Computed values

[GGA-PBEsol] K4TeSe (P4/mmm), on the lattice of Rb4TeSe: lowest optical phonon at the zone centre (negative if imaginary) = 51.62 cm⁻¹
[r2SCAN+D3(BJ)-ATM] Rb2LaYTe4 (P2/m): formation energy = -1.72 eV/atom
[GGA-PBEsol] dimagnesium iron hexahydride (Mg2FeH6) (Fm-3m), under an applied pressure of 20 GPa: bulk modulus = 157 GPa [observed: Mg2FeH6 (Fm-3m): bulk modulus 75.4 GPa (powder, high-pressure synchrotron X-ray diffraction)]
[SCAN+rVV10] RbKMgH4 (I4mm), under an applied pressure of 20 GPa: volume = 11.0 Å³/atom
[GGA-PBEsol] NbRuPtAl (I-4m2): formation energy = -0.63 eV/atom
[HSE06] Al3Ni2 (Immm) (remark: doubtful: it relaxed to a cell whose proportions differ from the given one's by over 8%): volume = 13.2 Å³/atom
[r²SCAN] OsSi4P4 (P1) (remark: without LO-TO splitting): highest zone-center phonon = 529 cm-1
[r²SCAN] Y2Sc3N5 (R3m): volume = 15.9 Å³/atom
[PET-MAD-S 1.6 (machine-learned potential)] Cs2TiSe3 (Cmcm), (010) biaxial strain, ε = +2%: volume = 36.1 Å³/atom
[rev-vdW-DF2] TiPtAl (P63/mmc): density of states within about 0.2 eV of the Fermi level = 0.697 states/eV per atom
[GGA-PBEsol] Zr2Hf2CoIrSi4 (C222): longitudinal speed of sound in a polycrystal = 4.964 km/s, transverse speed of sound in a polycrystal = 2.271 km/s, elastic Debye temperature = 299.0 K
[HISS] MoAl (Cm), in the unit cell of VAl: computed band gap = 0.00 eV
[r²SCAN] Cs2HgGeS4 (C2): density = 4.416 g/cm³, mean distance to the nearest neighbour = 2.560 Å, lattice constant a = 10.53 Å, lattice constant b = 8.718 Å, β of the conventional cell = 131.2 °, mean distance from the Ge site to its 4 nearest neighbours = 2.239 Å
[GGA-PBEsol] Ba3P2O2Se6 (P-3m1), (0001) biaxial strain, ε = -1.5% (remark: without LO-TO splitting): highest zone-center phonon = 1048 cm-1
[r²SCAN] PdAuO2 (R-3m), on the lattice of PdGaO2: resistivity times mean free path, ρλ (in the basal plane) = 11.30 10⁻¹⁶ Ω m², resistivity times mean free path, ρλ (along c) = 4.482 10⁻¹⁶ Ω m²
[r²SCAN] Ca6S5Se (C2/m), -1% strain applied along the [100] axis: lattice constant a = 6.956 Å, lattice constant b = 12.19 Å, lattice constant c = 7.040 Å, density = 2.829 g/cm³, mean distance to the nearest neighbour = 2.833 Å, shortest distance from Ca to its first shell of neighbours = 2.808 Å
[MACE-MPA-0 (machine-learned potential)] Ta6C5 (C2/m): formation energy = -0.68 eV/atom
[r2SCAN+D3(BJ)-ATM] Ca2GeAl (Cmcm): density of states within about 0.2 eV of the Fermi level = 0.467 states/eV per atom
[TM] YZrAs2 (R-3m): volume = 21.8 Å³/atom
[HSE06] BaSc2AgZn (I4mm): elastic constant C33 = 42.08 GPa, elastic constant C44 = 12.98 GPa, Poisson's ratio (Hill average) = 0.328, longitudinal speed of sound in a polycrystal = 3.460 km/s, transverse speed of sound in a polycrystal = 1.750 km/s, elastic Debye temperature = 192.8 K
[HSE06] ScCuMnGe2 (I-4m2) (remark: doubtful): volume = 16.8 Å³/atom
[r²SCAN] Al2S2Se (Imm2): hole mass (harmonic mean over directions) = 0.816 m_e, shear modulus (Hill average) = 23.50 GPa, Young's modulus (Hill average) = 57.84 GPa, Poisson's ratio (Hill average) = 0.231, longitudinal speed of sound in a polycrystal = 4.838 km/s
[LDA] Hf2Sn (I4/mcm): lowest optical phonon at the zone centre (negative if imaginary) = 34.99 cm⁻¹
[WC] La2LuAlO6 (P21/c) (remark: doubtful: it includes the strain energy of another functional's geometry): formation energy = -3.61 eV/atom
[r²SCAN] hafnium(IV) silicate (HfSiO4) (Pnc2), in the unit cell of SiGeO4: mean distance to the nearest neighbour = 1.695 Å, mean distance from the Hf site to its 6 nearest neighbours = 1.985 Å
[PET-OMat-S (machine-learned potential)] Ni3Sn2Pb (R32): elastic constant C44 = 58.79 GPa, Poisson's ratio (Hill average) = 0.345, longitudinal speed of sound in a polycrystal = 3.909 km/s, transverse speed of sound in a polycrystal = 1.900 km/s, elastic Debye temperature = 242.3 K
[r2SCAN+rVV10] Fe2Co3Pt (P4mm): volume = 12.0 Å³/atom
[r²SCAN] KRbNa2S2 (P4mm) (remark: doubtful): hole mass (harmonic mean over directions) = 1.519 m_e
[r2SCAN+D3(BJ)] BeHF (I212121), (100) biaxial strain, ε = -3%: energy relative to the unstrained cell = 4.327 meV/atom, mean in-plane stress, positive in tension = -2.416 GPa
[GGA-PBEsol] Cu2TlAlTe4 (I-42m): shear modulus (Hill average) = 20.36 GPa, Young's modulus (Hill average) = 53.92 GPa, elastic constant C11 = 67.73 GPa, elastic constant C12 = 41.55 GPa, elastic constant C13 = 43.18 GPa, elastic constant C33 = 69.05 GPa
[HSE06] SnMoS2Se2 (P-6m2): computed smallest direct gap = 1.440 eV
[MACE-MPA-0+D3(BJ) (machine-learned potential)] Sr4NBiO (I4mm): lowest optical phonon at the zone centre (negative if imaginary) = -91.96 cm⁻¹